DFT results

At the r²SCAN, averaged at 300 K level, LiPbAs (space group P63mc, #186) shows an average effective mass of holes of 0.46 m_0.
At the at 0 K, the Pockels tensor level, RbGeH3 (space group P21/m) shows a largest linear electro-optic coefficient at constant strain of 0.00 pm/V, a best-direction ratio of clamped n³r to the dielectric constant along the field of 0.00 pm/V and a maximum clamped electro-optic figure of merit n³r of 0.00 pm/V.
According to PBEsol, Hf3Ir3Ge2Si (space group P-62m, #189) has a calculated density of 14.97 g/cm³ and a D(EF) of 0.66 per eV per atom.
According to phonons alone in r²SCAN, at 300 K, Ca4PdCd3 (space group Im-3m, #229) has a r2SCAN electron mean free path at room temperature of 7.3 nm.
According to r²SCAN+rVV10, Sr4Bi2O (space group I4mm) has a calculated density of 5.96 g/cm³, an E_compound − E_competing phases of -72 meV atom⁻¹ and an E_coh per atom of 3.98 eV atom⁻¹.
According to r2SCAN, Ba2LaAsO6 (space group Fm-3m, #225) has a static relative permittivity of 23.3.
At the r²SCAN+rVV10 level, Sn2P2BrCl (space group P21) shows a computed direct band gap of 1.04 eV.
According to r²SCAN+rVV10, Si(CN2)2 (space group Pn-3m) has a net magnetic moment μ of 0.00 μ_B/atom.
At the r2SCAN level, ThZrF8 (space group P-4) shows a net magnetic moment μ of 0.00 μ_B/atom.
According to r²SCAN+rVV10, RbHS (space group P21/m, #11) has a formation energy per atom of -0.92 eV atom⁻¹. In experiments on RbHS (R-3m), the formation enthalpy is -62.4 kcal/mol (298 K).
According to r2SCAN, MgIrSb (space group F-43m) has a modulus of rigidity (G) of 40 GPa and a modulus of elasticity in tension of 107 GPa.
At the r²SCAN+rVV10 level, Li5InO4 (space group P2/m, #10) shows a calculated density of 3.93 g/cm³, an E_compound − E_competing phases of 5 meV atom⁻¹ and an E_coh per atom of 4.21 eV atom⁻¹.
According to r²SCAN+rVV10, MgWO4 (space group P2/c, #13) has a mean atomic volume of 12.1 A^3/atom. Experiment gives MgWO4 (P2/c) a volume of 10.98 Å³/atom (diffraction).
According to r²SCAN+rVV10, Rb2PtI6 (space group I4/m, #87) has a net magnetic moment μ of 0.00 μ_B/atom.
At the r²SCAN+rVV10, averaged at 300 K level, Hg2InSe3I (space group P1) shows an average effective mass of holes of 0.68 m_0.
According to rev-vdW-DF2, ordered SrBiI0.5Cl0.5 (space group P4/nmm, #129) has a net magnetic moment μ of 0.00 μ_B/atom.